MoS2Se2Sn, two-dimensional structure / rSCAN (remark: doubtful: it includes the strain energy of another functional's geometry) / heat of formation: -0.43 eV atom⁻¹
FeCo2Ni (P3m1), on the lattice of IrCo2Ni / LDA / N(E) within ~0.2 eV of E_F: 1.041 states/eV per atom / mean Fermi velocity ⟨v_F⟩: 2.703 10⁵ m/s / electron spin polarization in an energy window around E_F: -65.35 % / maximum spin magnetic moment on a single atom: 2.536 μ_B
tin dioxide (SnO2) (P4_2/nmc) / PBEsol / directional harmonic mean hole mass ⟨1/m_h*⟩⁻¹: 1.048 m_0
CdZn5S3Se3 (Cm), +3% biaxial strain in the (100) plane / PET-OMat-S (machine-learned potential) / strain energy E_s: 13.78 meV/atom / average in-plane stress (tensile positive): 3.074 GPa
cubic SrTiO3 (Pm-3m), +1.5% uniaxial strain along [001], other dimensions held / r²SCAN0 / computed lowest direct bandgap: 4.575 eV; vs lab value: unstrained SrTiO3 (cubic perovskite, Pm-3m): smallest direct gap 3.77 eV (single crystal, 300 K, spectroscopic ellipsometry)
Ge9Si5 (R3m) / RPBE / effective mass of electrons: 0.26 m_0
AsIn2P (P3m1) / LDA / bulk modulus K: 63 GPa
B4 magnesium selenide, shear strain of +3.6% between the [0001] and [11-20] directions / GLLB-SC / computed bandgap energy: 4.92 eV; vs lab value: unstrained MgSe (zinc blende, F-43m): band gap 4.05 eV (300 K)
KS2Y (R-3m), with the lattice vectors of KBiS2 / MACE-MPA-0+D3(BJ) (machine-learned potential) / arithmetic mean of the Voigt and Reuss shear moduli: 26.01 GPa / modulus of elasticity (Hill average): 62.66 GPa / c11: 80.94 GPa / c12: 17.44 GPa / c13: 17.58 GPa / c33: 55.66 GPa
MoReS2Se2 (P-6m2) / optB86b-vdW / heat of formation: -0.57 eV atom⁻¹
GePbS2 (Pmc2_1) / optB88-vdW / directional harmonic mean hole mass ⟨1/m_h*⟩⁻¹: 0.654 m_0
B2MgO6Ti (R-3), +0.8% isotropic strain within the (11-20) plane / PBE / V/N: 9.5 Å3/atom
PbGeSi2O8 (C2) / SevenNet-l3i5+D3(BJ) (machine-learned potential) / V/N: 14.9 Å3/atom
CoNiSi2 (P21), +1% uniaxial strain along [001] / PBE / unit cell dimension a: 4.444 angstrom / unit-cell edge length b: 4.452 angstrom / lattice parameter c: 4.513 angstrom / ρ: 6.465 g/cm³ / nearest-neighbor distance averaged over all atoms: 2.341 angstrom / d_min(Ni–first shell): 2.358 angstrom
sphalerite (zinc sulfide), -1.5% isotropic strain within the (110) plane / PBEsol / V/N: 18.9 Å3/atom; vs lab value: unstrained ZnS (F-43m): volume 20.51 Å³/atom (diffraction)
hexagonal close-packed rhenium, -0.75% isotropic strain within the (0001) plane / PET-OMAD-S (machine-learned potential) / strain energy E_s: 2.625 meV/atom / average in-plane stress (tensile positive): -3.711 GPa